Computed values

LiFeO2 (space group R-3m) | MACE-MPA-0 (machine-learned potential) (remark: doubtful: the cell is unstable against strain in DFT) | bulk modulus B: 115 GPa [observed: LiFeO2 (disordered rock salt, Fm-3m): bulk modulus = 152.8 GPa (300 K, synchrotron powder XRD)]
Ag3YSi2 (space group P6/mmm, No. 191) | MACE-MPA-0 (machine-learned potential) | heat of formation: -0.08 eV per atom
Ga4TeSeS2 (space group P3m1, No. 156) | LAK | theoretical band gap: 1.04 eV
Mo4FeCoB4 (space group P4/m), +2% biaxial strain in the (110) plane | DFT (PBE) | magnetic moment: 0.21 μB per atom
AlScO3 (space group R32, No. 155), +2% biaxial strain in the (0001) plane | DFT (PBE) | V/N: 10.6 Å³/atom [observed: unstrained AlScO3 (Pnma): volume = 9.30 Å³/atom (293 K, diffraction)]
YLaO3 (space group P3m1, No. 156), +3% biaxial strain in the (0001) plane | PET-MAD-S 1.6 (machine-learned potential) | lowest zone-centre optic mode frequency (negative when imaginary): 106.7 cm⁻¹
PdCoFe (space group I4mm, No. 107) | MACE-MPA-0 (machine-learned potential) (remark: doubtful: it relaxed to a cell whose proportions differ from the given one's by over 8%) | lowest zone-centre optic mode frequency (negative when imaginary): 120.9 cm⁻¹
La2ScFeO6 (space group P4/mmm), at 9 GPa | DFT (PBE) | V/N: 11.9 Å³/atom
4H-ZnS (space group P63mc), started as P63mc (form 2) | DFT (r2SCAN) | V/N: 19.6 Å³/atom [observed: volume = 19.81 Å³/atom (4-layer polytype, diffraction)]
AuRb3O2 (space group R-3c, No. 167) | MACE-MPA-0+D3(BJ) (machine-learned potential) | heat of formation: -1.10 eV per atom
rhombohedral perovskite MnLaO3 | HSEsol | magnetic moment: 0.80 μB per atom
spinel Hf3N4 | PET-OMat-S (machine-learned potential) | V/N: 13.3 Å³/atom [observed: Hf3N4 (I-43d): volume = 10.75 Å³/atom (diffraction)]